Simulation summary

When rhombohedral intermetallic Nb2Os3Sn2 (R3m, no. 160) (under uniaxial strain of -3% in the [0001] direction) is calculated with r2SCAN (remark: doubtful: the gap is so narrow that the bands may be crossed or inverted), the computed smallest direct gap is 0.940 eV.
When orthorhombic GaSBr (Amm2, no. 38) is calculated with LDA, the computed smallest direct gap is 1.962 eV.
When rhombohedral HfInAlMgO6 (R3, no. 146) is calculated with r²SCAN+rVV10, the computed smallest direct gap is 4.402 eV.
When triclinic C14H12F12I2N2 (P-1, no. 2) (at 2 gigapascals) is calculated with HISS, the computed smallest direct gap is 5.631 eV.
We ran HSE06+D3 on alpha-mercury(II) sulfide (at 1.5 gigapascals) and found that its computed smallest direct gap is 2.229 eV and its hole mass (harmonic mean over directions) is 0.998 m_e. Experimentally, HgS (hexagonal, P3121) at ambient pressure has a band gap of 2.0 eV (300 K).
We ran TM on rhombohedral copper indium hafnium oxide (CuInHf2O6) (R3, no. 146) and found that its computed smallest direct gap is 1.256 eV.
We ran GW (G0W0@HSE06) on monoclinic hafnium zirconium titanium oxide (Hf2ZrTiO8) (C2/m, no. 12) ((001) biaxial strain, ε = +0.5%) and found that its computed smallest direct gap is 4.670 eV.
When SnSi4O9 (C2) (at 3 GPa) is calculated with r²SCAN0, the computed smallest direct gap is 5.370 eV.
We ran sX-LDA on C22H10Cl4N2 (P-1) (at 6 GPa) and found that its computed smallest direct gap is 1.590 eV.
We ran HSE06+D3(BJ) on TiNBr (R-3m) (+1.5% biaxial strain in the (0001) plane) and found that its computed smallest direct gap is 2.364 eV.
When orthorhombic Sn2Ga2AgLiSe8 (Imm2, no. 44) is calculated with HSE06, the computed smallest direct gap is 1.082 eV.
When monoclinic Ag2RuO2F4 (C2/m, no. 12) ((010) biaxial strain, ε = -1%) is calculated with HSE06, the computed smallest direct gap is 2.102 eV.
When orthorhombic strontium calcium magnesium chloride (Sr2CaMgCl8) (Cmmm, no. 65) is calculated with HSE06, the computed smallest direct gap is 6.189 eV.
We ran HISS on triclinic C9H11ClN2O (P-1, no. 2) (at 1 gigapascals) and found that its computed smallest direct gap is 3.942 eV.
We ran GW (G0W0@HSE06) on nitronium nitrate (nitrogen(V) oxide) and found that its computed smallest direct gap is 6.237 eV.
We ran AM05 on MgZn5S6 (C222) (-1% uniaxial strain along [001]) and found that its computed smallest direct gap is 2.495 eV.
We ran B3LYP+SOC on triclinic C2H18CdN2O12S2 (P-1, no. 2) (at 0.5 gigapascals) and found that its computed smallest direct gap is 6.874 eV.
We ran QSGW on COS (R3m) and found that its computed smallest direct gap is 9.596 eV.
We ran HSE06+D3(BJ) on phenanthrene (C14H10) (at 3 gigapascals) and found that its computed smallest direct gap is 3.360 eV.
We ran PBEsol0 on triclinic C16H11ClO (P1, no. 1) and found that its computed smallest direct gap is 3.841 eV.
When GaAl5P5As (P3m1) (-3.6% biaxial strain in the (0001) plane, other dimensions held) is calculated with HSE06, the computed smallest direct gap is 2.829 eV, the hole mass (harmonic mean over directions) is 0.381 m_e, the energy relative to the unstrained cell is 40.14 meV/atom and the mean in-plane stress, positive in tension is -9.163 GPa.
When triclinic C8H9NSe (P-1, no. 2) is calculated with MS-B86bl, the computed smallest direct gap is 2.327 eV.
We ran revM06 on cubic lanthanum aluminum sulfide (LaAlS3) (Pm-3m, no. 221) and found that its computed smallest direct gap is 2.749 eV.
When orthorhombic HfGeSeTe3 (Cmc2_1, no. 36) is calculated with HSE06+D3(BJ), the computed smallest direct gap is 1.124 eV.
We ran HSE06@PBE on monoclinic lead zirconium tin oxide (Pb2ZrSnO6) (Pm, no. 6) ((001) biaxial strain, ε = -0.75%) and found that its computed smallest direct gap is 3.902 eV.
We ran HSE06 on monoclinic magnesium silver aluminum selenide (MgAgAlSe3) (Cm, no. 8) and found that its computed smallest direct gap is 1.935 eV and its hole mass (harmonic mean over directions) is 0.888 m_e.
When tetragonal cadmium tin selenide (Cd4SnSe5) (I-4, no. 82) (cell parameters taken from Cd4ZnSe5) is calculated with r²SCANh, the computed smallest direct gap is 1.958 eV.
When rock-salt strontium monoxide ((110) biaxial strain, ε = +1%) is calculated with optB86b-vdW, the computed smallest direct gap is 3.362 eV. Measurements on SrO (Fm-3m) find a smallest direct gap of 5.79 eV (at X, at an unstated temperature, by optical measurements, on a single crystal).
We ran RS-DDH on monoclinic C6H6BrN (P2_1/m, no. 11) (at 3 gigapascals) and found that its computed smallest direct gap is 5.835 eV.
We ran HSE06+D3(BJ) on trigonal titanium platinum sulfide (Ti2PtS6) (P-3m1, no. 164) and found that its computed smallest direct gap is 0.896 eV.
We ran LDA on monoclinic SnSe2 (stannic selenide) (P2_1/c, no. 14) and found that its computed smallest direct gap is 1.147 eV. Experimentally, SnSe2 (CdI2 type, P-3m1) has a smallest direct gap of 1.62 eV (single crystal, 300 K, forbidden direct transitions, optical absorption edge).
We ran HSE06 on In5PAs3Sb (Imm2) and found that its computed smallest direct gap is 0.328 eV and its hole mass (harmonic mean over directions) is 0.065 m_e.